DFT results

Q: What does GGA-PBEsol give for a Re atom occupying an Al lattice site (Re_Al) in copper aluminate in Fd-3m, #227 (1 in every 8 substituted)?
A: The lattice constant a is 8.162 Å, the mean distance from the doped site to its 6 nearest neighbours is 1.968 Å and the change in volume per atom is 3.056 %.

Task: estimate the r²SCAN+rVV10 result for PbS2Sn in P2_1/c, #14.
Answer: lattice constant a 5.949 Å, lattice constant b 11.47 Å, lattice constant c 5.952 Å, density 6.383 g/cm³, mean distance to the nearest neighbour 2.639 Å and β of the conventional cell 92.51 °
Measurements on PbS2Sn (teallite, Pnma) find a density of 6.5 g/cm³ (298 K, X-ray cell volume).

Q: What does r²SCAN give for CN2Ti2V in I4/mmm, #139?
A: The lattice constant a is 2.961 Å and the lattice constant c is 12.77 Å.

Q: What does r²SCAN give for ordered Ga0.75Al0.25P0.5Sb0.5 in R3m, #160?
A: The lattice constant a is 4.106 Å, the lattice constant c is 40.38 Å, the density is 4.576 g/cm³, the mean distance to the nearest neighbour is 2.444 Å and the shortest distance between two atoms is 2.355 Å.

Task: estimate the r²SCAN result for a N atom occupying a S lattice site (N_S) in zincblende zinc sulfide in F-43m, #216 (1 in every 16 substituted).
Answer: lattice constant a 5.331 Å, mean distance from the doped site to its 4 nearest neighbours 1.958 Å and change in volume per atom -2.882 %

Task: estimate the r²SCAN result for an Ag atom occupying a Pd lattice site (Ag_Pd) (11-fold site) in Ge2Pd7Sn in Fmmm, #69 (1 in every 21 substituted).
Answer: lattice constant a 5.696 Å, lattice constant b 5.697 Å, lattice constant c 20.11 Å, mean distance from the doped site to its 2 nearest neighbours 2.599 Å and change in volume per atom 0.705 %

Q: What does r²SCAN give for a Si atom occupying an Al lattice site (Si_Al) (site 3 of 7) in Al3Cu in P-3m1, #164 (dopant: Si, 2.08%)?
A: The lattice constant a is 2.798 Å, the lattice constant c is 34.52 Å, the mean distance from the doped site to its 12 nearest neighbours is 2.801 Å and the change in volume per atom is -0.227 %.

Task: estimate the r²SCAN result for a Rh atom occupying a Fe lattice site (Rh_Fe) (site 2 of 2) in iron disilicide in Cmce, #64 (1 in every 8 substituted).
Answer: lattice constant a 9.924 Å, lattice constant b 7.752 Å, lattice constant c 7.811 Å, mean distance from the doped site to its 8 nearest neighbours 2.457 Å and change in volume per atom 2.471 %

Q: What does HSE give for P substituting for N in Mg2SnSiN4 in I-42m (25% P)?
A: The lattice constant a is 4.778 Å, the lattice constant c is 9.934 Å, the mean distance from the doped site to its nearest neighbour is 2.209 Å and the change in volume per atom is 17.92 %.

Q: What does r²SCAN give for Mg5O6Zn in P-3m1, #164?
A: The lattice constant a is 2.982 Å and the lattice constant c is 14.59 Å.

Task: estimate the r²SCAN result for a Ga atom occupying a Cd lattice site (Ga_Cd) (site 1 of 4) in Cd4Mg3S6Se in Cm, #8 (1 in every 8 substituted).
Answer: lattice constant a 13.61 Å, lattice constant b 4.123 Å, lattice constant c 12.32 Å, mean distance from the doped site to its 4 nearest neighbours 2.481 Å and change in volume per atom -0.200 %

Task: estimate the r²SCAN result for C4Nb2SiTa in P3m1, #156.
Answer: lattice constant a 3.295 Å and lattice constant c 11.23 Å

Q: What does r²SCAN give for a Pd atom occupying a Cu lattice site (Pd_Cu) (site 2 of 2) in AlCu3 in I4/mmm, #139 (dopant: Pd, 16.7%)?
A: The lattice constant a is 3.746 Å, the lattice constant c is 7.141 Å, the mean distance from the doped site to its 12 nearest neighbours is 2.620 Å and the change in volume per atom is 3.950 %.

Q: What does GGA-PBEsol give for a Zn atom occupying an Ag lattice site (Zn_Ag) (next to 9 Ag and 3 Co) in AgCo in P-6m2, #187 (1 in every 27 substituted)?
A: The lattice constant a is 2.686 Å, the lattice constant c is 13.07 Å, the mean distance from the doped site to its 12 nearest neighbours is 2.725 Å and the change in volume per atom is -0.491 %.

Q: What does r²SCAN give for monazite-type BiPO4 in P21/c?
A: The lattice constant a is 6.487 Å, the lattice constant b is 6.965 Å, the lattice constant c is 8.175 Å and the β of the conventional cell is 126.5 °.
As measured, it has b = 6.942 Å (300 K, powder X-ray diffraction, on the paper's own axes).

Q: What does r²SCAN give for C2SiTa in Cm, #8?
A: The lattice constant a is 11.04 Å, the lattice constant b is 3.248 Å, the lattice constant c is 6.152 Å, the density is 8.259 g/cm³, the mean distance to the nearest neighbour is 1.931 Å and the β of the conventional cell is 121.8 °.

Task: estimate the r²SCAN result for Ge2NiYZn in I-4m2, #119.
Answer: lattice constant a 4.016 Å and lattice constant c 10.39 Å

Q: What does r²SCAN give for O substituting for C (next to 6 Zr) in ZrTaCSn in P-3m1 (1 in 8)?
A: The lattice constant a is 3.310 Å, the lattice constant c is 14.10 Å, the mean distance from the doped site to its 6 nearest neighbours is 2.324 Å and the change in volume per atom is -0.659 %.

Task: estimate the r²SCAN result for a Zn atom occupying an Al lattice site (Zn_Al) (site 4 of 4) in Al2As3Ga in Pm, #6 (dopant: Zn, 25%).
Answer: lattice constant a 6.933 Å, lattice constant b 3.984 Å, lattice constant c 9.872 Å, mean distance from the doped site to its 4 nearest neighbours 2.455 Å and change in volume per atom -0.474 %

Q: What does r²SCAN give for Ba2HfS4 in P2_1/m, #11?
A: The lattice constant a is 7.234 Å, the lattice constant b is 7.035 Å and the lattice constant c is 8.883 Å.

Task: estimate the r²SCAN result for Al substituting for Ti in TiSi2 in P3212 (1 in 9).
Answer: lattice constant a 4.707 Å, lattice constant c 6.568 Å, mean distance from the doped site to its 10 nearest neighbours 2.736 Å and change in volume per atom 0.266 %

Task: estimate the GGA-PBEsol result for Li substituting for Pd in Co2PdNi2 in R3m (14.3% Li).
Answer: lattice constant a 2.518 Å, lattice constant c 30.75 Å, mean distance from the doped site to its 12 nearest neighbours 2.551 Å and change in volume per atom -1.349 %

Q: What does r²SCAN give for As2Ga2InSb in Imm2, #44?
A: The lattice constant a is 4.200 Å, the lattice constant b is 12.70 Å, the lattice constant c is 5.967 Å, the density is 5.485 g/cm³, the mean distance to the nearest neighbour is 2.523 Å and the shortest distance between two atoms is 2.461 Å.

Task: estimate the r²SCAN result for AgSe2Y in P-42_1m, #113.
Answer: lattice constant a 6.777 Å and lattice constant c 4.284 Å